Computed values

MACE-MPA-0 (machine-learned potential) gives B2 CoGa a volume of 12 Å³/atom. In the lab, it shows a volume of 11.98 Å³/atom (diffraction).
r2SCAN gives orthorhombic tridymite (SiO<sub>2</sub>) in C222<sub>1</sub>, No. 20 ((100) biaxial strain, ε = -2%) a volume of 14 Å³/atom. When unstrained SiO2 (C2221) is measured, the volume is 15.08 Å³/atom (diffraction).
r²SCAN+D3(BJ) gives M'-LuTaO<sub>4</sub> a volume of 12 Å³/atom. Experimentally, it has a volume of 11.92 Å³/atom (diffraction).
LDA gives GeTe in R-3m, No. 166 a volume of 26 Å³/atom. In the lab, GeTe (Fm-3m) shows a volume of 27.16 Å³/atom (diffraction).
MACE-MPA-0 (machine-learned potential) gives BaIrNiGa in R3m, No. 160 a volume of 23 Å³/atom.
r²SCAN-L gives SrTiPt<sub>2</sub>Ga in I-4m2, No. 119 ((001) biaxial strain, ε = -0.5%) a volume of 20 Å³/atom.
PBEsol gives Zn2CsBO3Cl2 in R32, rhombohedral ((0001) biaxial strain, ε = -1.5%) a volume of 22 Å³/atom.
PBEsol predicts that Mg2PbSnS4 in P2/m has a volume of 21 Å³/atom.
HSE06 gives FeSi-type RuSi in P2<sub>1</sub>3, No. 198 (ε_[110] = -1%, uniaxial) a volume of 13 Å³/atom.
PBEsol gives CuPS3 in P42/mnm (at 6 GPa) a volume of 17 Å³/atom.
HSE06 gives Ba<sub>2</sub>In<sub>6</sub>BiSb in Amm2, No. 38 a volume of 33 Å³/atom.
r2SCAN predicts that MgCdSi<sub>2</sub>P<sub>4</sub> in I-4, No. 82 has a volume of 21 Å³/atom.